Computed values

compound  space group  theory  result  experiment
SnCdSSe  P4/mmm, No. 123  PET-MAD-S 1.6 (machine-learned potential)  elastic constant C44 19.68 GPa; Poisson's ratio (Hill average) 0.300; longitudinal speed of sound in a polycrystal 4.012 km/s; transverse speed of sound in a polycrystal 2.146 km/s; elastic Debye temperature 248.3 K  -
Fe5Co6Pt2Cu  P4mm  EAM (force field)  elastic constant C44 124.5 GPa  -
Cd<sub>4</sub>MgS<sub>5</sub>  I-4, No. 82  PET-MAD-S 1.6 (machine-learned potential)  elastic constant C44 24.90 GPa; Poisson's ratio (Hill average) 0.379; longitudinal speed of sound in a polycrystal 4.386 km/s; transverse speed of sound in a polycrystal 1.939 km/s; elastic Debye temperature 223.5 K  -
NbW2Re  P4mm  PET-OMat-S (machine-learned potential)  elastic constant C44 120.8 GPa; Poisson's ratio (Hill average) 0.298; longitudinal speed of sound in a polycrystal 5.221 km/s; transverse speed of sound in a polycrystal 2.801 km/s; elastic Debye temperature 366.8 K  -
TiWC  R3m, No. 160  PET-MAD-S 1.6 (machine-learned potential)  elastic constant C44 26.91 GPa; Poisson's ratio (Hill average) 0.359  -
Zr<sub>3</sub>Sr<sub>2</sub>BaO<sub>9</sub>  P4/mmm, No. 123  rigid-ion Morse (force field)  elastic constant C44 74.28 GPa; Poisson's ratio (Hill average) 0.264; longitudinal speed of sound in a polycrystal 7.535 km/s; transverse speed of sound in a polycrystal 4.267 km/s; elastic Debye temperature 579.1 K  -
Sn3SSe5  R3  PET-OMAD-S+D3(BJ) (machine-learned potential)  elastic constant C44 15.97 GPa; Poisson's ratio (Hill average) 0.303  -
MnNbBaSb<sub>2</sub>  I-4m2, No. 119  SevenNet-0 (machine-learned potential)  elastic constant C44 5.50 GPa  -
FeCaCO<sub>2</sub>  P4/mmm, No. 123  SevenNet-0 (machine-learned potential)  elastic constant C44 35.61 GPa  -
HgCdSTe  P3m1, No. 156  SevenNet-0+D3(BJ) (machine-learned potential)  elastic constant C44 4.30 GPa; Poisson's ratio (Hill average) 0.444; longitudinal speed of sound in a polycrystal 2.779 km/s; transverse speed of sound in a polycrystal 0.881 km/s; elastic Debye temperature 95.84 K  -
Ni<sub>9</sub>Fe  P-6m2, No. 187  EAM (force field)  elastic constant C44 50.08 GPa  -
yttrium sesquioxide  P-4m2, No. 115  PET-OMat-S (machine-learned potential)  elastic constant C44 44.65 GPa; Poisson's ratio (Hill average) 0.277; longitudinal speed of sound in a polycrystal 6.261 km/s; transverse speed of sound in a polycrystal 3.476 km/s; elastic Debye temperature 458.8 K  Y2O3 (Ia-3): transverse speed of sound 3.712 km/s (polycrystal, 99.7% dense, ultrasonic), Debye temperature 451 K; Y2O3 (cubic, Ia-3): Poisson's ratio 0.3 (293 to 1273 K), longitudinal speed of sound 6.66 km/s (polycrystal, 298 K, resonance)